Q: What does r2SCAN give for AsHfRbS [#59]?
A: The mean atomic volume is 30.6 Å^3/atom.

Q: What does r2SCAN give for Ba2Bi3La2 [#166]?
A: The mean atomic volume is 45.5 Å^3/atom.

Task: estimate the r2SCAN result for Cu2O3Si [#62].
Answer: mean atomic volume 11.9 Å^3/atom

Q: What does r2SCAN+rVV10 give for La5RhTe4 [#12]?
A: The mean atomic volume is 32.7 Å^3/atom.

Task: estimate the r2SCAN result for N5Sc5Ta2 [#139].
Answer: mean atomic volume 12.8 Å^3/atom

Q: What does r2SCAN give for HfNi5 [#191]?
A: The mean atomic volume is 12.3 Å^3/atom.

Task: estimate the r2SCAN result for AlO4Ru [#65].
Answer: mean atomic volume 9.8 Å^3/atom

Task: estimate the r2SCAN result for Nb2WRe5N12 [Cm].
Answer: mean atomic volume 11.0 Å^3/atom

Q: What does r2SCAN give for Mo2VW2 [#139]?
A: The mean atomic volume is 15.2 Å^3/atom.

Task: estimate the r2SCAN result for MgS8Ti4 [#216].
Answer: mean atomic volume 20.0 Å^3/atom

Q: What does r2SCAN+rVV10 give for BaIn2Te2 [Pmm2]?
A: The mean atomic volume is 39.3 Å^3/atom.

Q: What does r2SCAN+rVV10 give for As3Ba8K4O4Sb [#25]?
A: The mean atomic volume is 29.1 Å^3/atom.

Task: estimate the r2SCAN result for CuGaI4 [#82].
Answer: mean atomic volume 37.8 Å^3/atom
Experimentally, it has a volume of 35.91 Å³/atom (diffraction).

Task: estimate the r2SCAN result for HfP4Si2 [#166].
Answer: mean atomic volume 20.7 Å^3/atom

Task: estimate the r2SCAN result for AlCaGaGe [#164].
Answer: mean atomic volume 22.1 Å^3/atom

Q: What does r2SCAN give for Sc5Hf2B13 [Pm]?
A: The mean atomic volume is 10.6 Å^3/atom.

Task: estimate the optB86b-vdW result for PbCdBr4 [I41/a].
Answer: mean atomic volume 31.6 Å^3/atom

Q: What does r2SCAN give for O7Tc2Y2 [#227]?
A: The mean atomic volume is 12.1 Å^3/atom.

Q: What does r2SCAN+U give for MoO8RbVZn2 [#14]?
A: The mean atomic volume is 18.2 Å^3/atom.

Q: What does PBEsol give for BiPr2Pt2Y3 [#121]?
A: The mean atomic volume is 26.6 Å^3/atom.

Q: What does r2SCAN give for Al3CuNb2 [#166]?
A: The mean atomic volume is 15.1 Å^3/atom.

Q: What does r2SCANh give for ZnAl26As26Te [F-43m]?
A: The mean atomic volume is 23.0 Å^3/atom.

Q: What does r2SCAN give for MgSeSiSr4Te2 [#194]?
A: The mean atomic volume is 32.6 Å^3/atom.

Task: estimate the r2SCAN result for FeOsO4 [C2/m].
Answer: mean atomic volume 10.5 Å^3/atom

Q: What does r2SCAN give for Ti8Al23 [P-4m2] (no spin)?
A: The mean atomic volume is 16.1 Å^3/atom.

Task: estimate the r2SCAN result for Hf2MgN3 [#12].
Answer: mean atomic volume 11.2 Å^3/atom

Q: What does r2SCAN give for K4Na2LiAl3Ge2O12 [P1]?
A: The mean atomic volume is 14.0 Å^3/atom.

Task: estimate the r2SCAN+rVV10 result for InAsO3 [R-3].
Answer: mean atomic volume 14.9 Å^3/atom

Q: What does r2SCAN give for Ir2MgNb2Zn3 [#122]?
A: The mean atomic volume is 15.1 Å^3/atom.

Q: What does r2SCAN give for IrNiSn [#194]?
A: The mean atomic volume is 14.7 Å^3/atom.

Q: What does r2SCAN give for Ti3VGa4 [Pmma]?
A: The mean atomic volume is 15.1 Å^3/atom.

Q: What does r2SCAN give for MgN4ReSc [#146]?
A: The mean atomic volume is 15.2 Å^3/atom.